Task: estimate the PBEsol result for Ta1 W7 (space group P$\bar{4}$m2).
Answer: density 18.87 g cm⁻³, average nearest-neighbor distance 2.598 angstrom, unit-cell parameter a 5.054 angstrom, lattice parameter c 5.056 angstrom and average distance from the Ta site to its 14 nearest neighbors 2.937 angstrom

Q: What does PBEsol give for Al2 N1 P1 (space group P$\bar{4}$m2)?
A: The elastic stiffness c33 is 160.9 GPa, the elastic stiffness c44 is 84.03 GPa, the ν$_{VRH}$ is 0.294, the H$_V$ (empirical estimate) is 8.964 GPa, the aggregate compressional wave velocity V$_P$ is 8.556 km s⁻¹ and the polycrystalline transverse sound velocity is 4.618 km s⁻¹.

Q: What does PBEsol give for bcc Ta?
A: The V/N is 17.7 Å^3/atom.
Measurements on it find a volume of 18.01 Å³/atom (diffraction).

Task: estimate the PBEsol result for ordered KI$_{0.5}$Br$_{0.5}$ (space group P4/mmm).
Answer: bulk modulus B$_0$ 13 GPa